Crystal, Space group, Functional, Remark, Atomic volume [A^3/atom], observed
CuAu-ordered InGaSb2, -, GGA-PBE, -, 33.5, -
Cd2SSe, "R3m, rhombohedral", PET-MAD-S 1.6 (machine-learned potential), -, 27.0, -
Fe2Mn, "P-3m1, trigonal", GGA-PBEsol, not the ground state, 10.1, -
pyrite-type palladium diselenide, -, GGA-PBEsol, -, 19.4, PdSe2 (Pbca): volume = 21.20 Å³/atom (diffraction)
Pb4SnTe5, "R-3m, rhombohedral", PET-OMat-S (machine-learned potential), -, 35.0, -
Co5Pd3N2, "I4/mmm, tetragonal", GGA-PBE, -, 11.5, -
Al3In5N4P4, "Cm, monoclinic", LDA, -, 17.6, -
Cr3CuC, "Pm-3m, cubic", r²SCAN, -, 10.9, -
Be4Te3Se, "P-43m, cubic", GFN1-xTB (tight binding), -, 20.4, -
Cd2Hg6SSeTe6, "Pm, monoclinic", r²SCAN, -, 33.4, -
Sb2Te3 (antimony(III) telluride), "R-3m, rhombohedral", PBE+D3(BJ), -, 31.5, volume = 31.24 Å³/atom (diffraction)
TaMoN2, "P3m1, trigonal", GGA-PBEsol, -, 12.3, -